Simulation summary

| crystal | space group | case | theory | remark | result | observed |
|---|---|---|---|---|---|---|
| BaSrZnAl (11-20) | R3m | 8.9 Å slab | MACE-MPA-0 (machine-learned potential) | - | E_surf 0.5 J m⁻² | - |
| Ta2Nb5 | - | (0001)-oriented film, approx. thickness: 13 Å, orientation: {111} (parent cubic basis), substitution: V for outermost Ta | r2SCAN | - | electronic density of states near the Fermi level (within about 0.2 eV) 1.117 states/eV per atom; spin polarization ratio near the Fermi energy 4.17 %; maximum site-projected spin moment 2.346 μ_B | - |
| Mg3Au2Zn | P4/mmm | substitutional Hg impurity at the Au site (HgAu), site fraction 1/16 | r²SCAN+SOC | - | electronic density of states near the Fermi level (within about 0.4 eV) 0.285 states/eV per atom | - |
| Ti2Cr | I4/mmm | - | PET-OMat-S (machine-learned potential) | - | atomic volume 15 A^3/atom | - |
| Ba2MgMoO6 | Fm-3m | - | r2SCAN | - | unit-cell parameter a 8.095 Å | a = 8.084 Å |
| ZrFe2OsB2 | Cmmm | - | MS-B86bl | doubtful: the cell and its end members may not have kept one structure | excess enthalpy over a mechanical mixture of P6/mmm ZrFe3B2 and P6/mmm ZrOs3B2 -26.46 meV per atom | - |
| La2Pd2Cu (100) | Immm | 9.1 Å slab | PBEsol | - | calculated band gap 0.0 eV | - |
| RuCoNiAl | - | (100)-oriented film, t ≈ 7 Å, outermost Al atoms replaced with Pt | r2SCAN | doubtful | work function Φ 4.9 eV | - |
| CuTiGe | I4/mmm | - | r2SCAN | - | unit-cell parameter a 3.633 Å; unit cell dimension c 13.14 Å; ρ_calc 7.049 g/cc; mean NN distance 2.545 Å; shortest interatomic distance 2.520 Å | - |
| MgZnGa6 | P4/mmm | Sn substituting for Ga (next to 8 Ga, 2 Mg and 2 Zn), 1 in 24 | HSE06 | doubtful | substitutional energy 0.3 eV | - |
| CuV2F12 | P-1 | two-dimensional structure, 1L | rVV10 | - | magnetization M 0.1 μB per atom | - |
| Sr3Mg3In8 | Immm | - | r2SCAN | - | E_f -0.4 eV per atom | - |
| Mg2Co3Ga | P63/mmc | (10-10) surface, 8.4 Å film | r2SCAN | - | magnetization M 0.7 μB per atom | - |
| U2Ir2Sn | P4/mbm | - | PBEsol | - | electronic density of states near the Fermi level (within about 0.4 eV) 2.111 states/eV per atom; spin polarization ratio near the Fermi energy 45.62 %; maximum site-projected spin moment 0.867 μ_B | - |
| triclinic CaGe2O5 | - | substitutional Mn impurity at the Ge site (MnGe) (site 3 of 3), site fraction 1/8 | RS-DDH | - | calculated widest DOS gap near the Fermi level EF 3.756 eV; calculated E_gap (HOMO-LUMO) 3.756 eV; net μ_spin per cell 3 μ_B; maximum site-projected spin moment 2.766 μ_B | - |
| La2Y3LuO9 | P3m1 | neutral La vacancy (VLa) (site 1 of 2), supercell size: 45 atoms | OFR2 | - | net μ_spin per cell 3 μ_B; maximum site-projected spin moment 0.352 μ_B | - |
| Zr2TiNi (110) | P4mm | 6.5 Å slab | LDA | - | electronic density of states near the Fermi level (within about 0.2 eV) 1.533 states/eV per atom | - |
| TiTaZnC | - | (11-20)-oriented film, roughly 9 angstroms thick, using the ordered phase's crystallographic axes, outermost titanium atoms replaced by aluminum | HSE06 | - | work function Φ 4.1 eV | - |
| Ti3Co2Al3 (10-10) | P-62m | 5.8 Å slab | TM | - | work function Φ 4.2 eV | - |
| zinc blende beryllium polonide (110) | F-43m | 8.2 Å slab | TASK | - | calculated smallest valence-to-conduction band gap at the same k-point 3.223 eV | - |
| Cs2PdS2 (010) | Immm | 11.0 Å slab | HSE06 | - | mean NN distance 2.776 Å; z_max − z_min of the slab's atomic positions 10.28 Å; shortest interatomic distance 2.388 Å | - |
| Fr2NaAsBr6 | Fm-3m | - | PET-MAD-S 1.6+D3(BJ) (machine-learned potential) | - | VRH shear modulus G 12.88 GPa; Hill Young's modulus EH 32.79 GPa; stiffness matrix element C11 47.11 GPa; stiffness matrix element C12 12.63 GPa; stiffness matrix element C44 10.58 GPa; ν_VRH 0.273 | - |
| In4Ga4SeTe7 | Pm | substitutional Al impurity at the Ga site (AlGa) (site 2 of 4), site fraction 1/8 | LDA | doubtful: it includes the strain energy of another functional's geometry | substitutional energy -0.1 eV | - |
| Cs2Tl3Cl5 (010) | C2/m | 6.8 Å slab | optB88-vdW | doubtful: it includes the strain energy of another functional's geometry | E_surf 0.3 J m⁻² | - |
| Co8Al (001) | I4/mmm | 3.5 Å slab | PBEsol | - | E_surf 2.8 J m⁻² | - |
| MgZnGa2Al2O8 | Imm2 | neutral H interstitial, 28-atom cell, from the pure elements | LDA | doubtful: it includes the strain energy of another functional's geometry | energy of formation 2.6 eV | - |
| RhNiCuZn | F-43m | - | PBEsol | - | frequency of the lowest Γ-point optical mode (negative values denote imaginary frequencies) 174.8 cm⁻¹ | - |
| K2Cd3SnP4 | P1 | neutral Ar in an interstitial position (Ar_i), 30-atom supercell, referenced to the pure elements | r²SCAN+rVV10 | - | energy of formation 2.5 eV | - |
| Ir2Zn2B | P4/mbm | neutral Ir vacancy (VIr), supercell size: 40 atoms | HSE06 | - | electronic density of states near the Fermi level (within about 0.4 eV) 0.235 states/eV per atom | - |
| HfRuNiSi2 (100) | I-4m2 | 3.8 Å slab | HSE06 | doubtful | work function Φ 4.2 eV | - |
| In2Al3P2As3 | C2 | (100) surface, 18.2 Å film | HISS | - | CBM depth below vacuum 3.2 eV | - |
| BaScAgS2Se | Cmcm | substitutional Co impurity at the Ag site (CoAg), site fraction 1/6 | HSE06 | - | calculated E_gap (HOMO-LUMO) 1.189 eV; net μ_spin per cell 2 μ_B; maximum site-projected spin moment 1.888 μ_B | - |